DFT results

We ran DFT (PBEsol) on zinc-blende BePo [F-43m] (compare: elements) and found that its volume calculated with the PBEsol functional is 24.65 Å^3/atom and its energy of formation ΔE_f (GGA-PBEsol) is -0.017 eV atom⁻¹.
We ran DFT (PBEsol) on HfGa [Pbcm, No. 57] (compare: structure) and found that its volume calculated with the PBEsol functional is 17.91 Å^3/atom and its energy of formation ΔE_f (GGA-PBEsol) is -0.558 eV atom⁻¹. Experimentally, it has a volume of 18.35 Å³/atom (diffraction).
We ran DFT (PBEsol) on Mg3Hg2Se5 [I-4m2] (compare: mixture) and found that its volume calculated with the PBEsol functional is 27.21 Å^3/atom and its energy of formation ΔE_f (GGA-PBEsol) is -0.802 eV atom⁻¹.
When Hf4TaN4 [I4/m, No. 87] (compare: mixture) is calculated with DFT (PBEsol), the volume calculated with the PBEsol functional is 12.30 Å^3/atom and the energy of formation ΔE_f (GGA-PBEsol) is -1.635 eV atom⁻¹.
When CdZnTe2 [I-42d, No. 122] (compare: elements) is calculated with DFT (PBEsol), the volume calculated with the PBEsol functional is 30.84 Å^3/atom and the energy of formation ΔE_f (GGA-PBEsol) is -0.390 eV atom⁻¹.
We ran DFT (PBEsol) on SrGa2Ge2O8 [C2/c] (compare: structure) and found that its volume calculated with the PBEsol functional is 15.02 Å^3/atom and its energy of formation ΔE_f (GGA-PBEsol) is -2.041 eV atom⁻¹. Experimentally, SrGa2Ge2O8 (P21/c) has a volume of 14.67 Å³/atom (diffraction).
We ran DFT (PBEsol) on LaZnGa [P63/mmc] (compare: structure) and found that its volume calculated with the PBEsol functional is 22.43 Å^3/atom and its energy of formation ΔE_f (GGA-PBEsol) is -0.524 eV atom⁻¹.
We ran DFT (PBEsol) on HfZr5C4 [C2/m] (compare: mixture) and found that its volume calculated with the PBEsol functional is 15.10 Å^3/atom and its energy of formation ΔE_f (GGA-PBEsol) is -0.778 eV atom⁻¹.
We ran DFT (PBEsol) on Ga2Hf5N3 [R-3m] (compare: mixture) and found that its volume calculated with the PBEsol functional is 14.36 Å^3/atom and its energy of formation ΔE_f (GGA-PBEsol) is -1.346 eV atom⁻¹.
When Ti2NbGe2 [P4/mbm, No. 127] (compare: mixture) is calculated with DFT (PBEsol), the volume calculated with the PBEsol functional is 15.79 Å^3/atom and the energy of formation ΔE_f (GGA-PBEsol) is -0.693 eV atom⁻¹.
We ran DFT (PBEsol) on BaIn2 [Imma, No. 74] (compare: elements) and found that its volume calculated with the PBEsol functional is 31.16 Å^3/atom and its energy of formation ΔE_f (GGA-PBEsol) is -0.545 eV atom⁻¹.
When C16 Zr2Ni [I4/mcm] (compare: mixture) is calculated with DFT (PBEsol), the volume calculated with the PBEsol functional is 17.68 Å^3/atom and the energy of formation ΔE_f (GGA-PBEsol) is -0.350 eV atom⁻¹. Experiment gives Zr2Ni (I4/mcm) a volume of 18.47 Å³/atom (diffraction) and a formation enthalpy of -112 kJ/mol, or -0.386 eV/atom (powder, calorimetry).